Calculated properties

## triclinic C$_{10}$H$_{8}$BCl$_{2}$N$_{2}$ (P$\bar{1}$), under 4 GPa pressure
rVV10 results
remark: doubtful: the cell isn't fully relaxed
volume: 9.3 Å³ per atom
lab value: C10H8BCl2N2 (P-1) at ambient pressure: volume 11.18 Å³/atom (100 K, diffraction)

## tetragonal FeInRh$_{2}$ (P4/mmm)
r2SCAN+rVV10 results
volume: 14.9 Å³ per atom

## tetragonal AgO$_{2}$TeTl$_{5}$ (P4/mmm)
GAM results
volume: 33.4 Å³ per atom

## rhombohedral Bi$_{3}$SbTe$_{6}$ (R$\bar{3}$m), under 4 GPa pressure
GFN1-xTB (tight binding) results
volume: 28.2 Å³ per atom

## monoclinic Co$_{4}$Ir (C2/m), -0.8% uniaxial deformation along [100]
PET-OMat-S (machine-learned potential) results
volume: 11.7 Å³ per atom

## AgAuS2 (C2/m), +2.25% biaxial strain in the (010) plane
PBEsol+D3(BJ) results
volume: 19.0 Å³ per atom

## cubic Cu$_{4}$IrTi (F$\bar{4}$3m), -1.2% isotropic strain within the (001) plane
DFT (LDA) results
volume: 11.8 Å³ per atom

## SeS (P1), at 6 GPa
HSE06+D3 results
volume: 20.8 Å³ per atom

## hexagonal La$_{2}$O$_{2}$S, -3% uniaxial deformation along [1$\bar{1}$00]
DFT-PBEsol results
volume: 19.1 Å³ per atom
lab value: unstrained La2O2S (P-3m1): volume 19.70 Å³/atom (diffraction)

## monoclinic AgC$_{5}$N$_{6}$H$_{3}$ (P2$_{1}$/c), +1.2% uniaxial deformation along [001]
DFT (LDA) results
volume: 9.7 Å³ per atom
lab value: unstrained AgC5N6H3 (P21/c): volume 10.72 Å³/atom (273 K, diffraction)

## Y2C3 (I-43d)
PET-OMat-S (machine-learned potential) results
volume: 14.0 Å³ per atom

## cubic MgTe (F$\bar{4}$3m), -1.5% uniaxial deformation along [111]
DFT-PBEsol results
volume: 33.1 Å³ per atom
lab value: unstrained MgTe (P63mc): volume 32.42 Å³/atom (diffraction)

## trigonal GaIn$_{7}$S$_{4}$Se$_{4}$ (P3m1), +1.5% uniaxial deformation along [0001]
r2SCAN+D3(BJ) results
volume: 27.7 Å³ per atom

## tetragonal LaO$_{4}$ScSr (I4mm)
DFT-PBEsol results
volume: 14.3 Å³ per atom

## tetragonal CrRh$_{5}$ (P4/mmm), +2.4% uniaxial deformation along [100]
MS-B86bl results
volume: 13.5 Å³ per atom

## orthorhombic Br$_{5}$KNa$_{4}$ (Immm)
DFT-r2SCAN results
volume: 28.4 Å³ per atom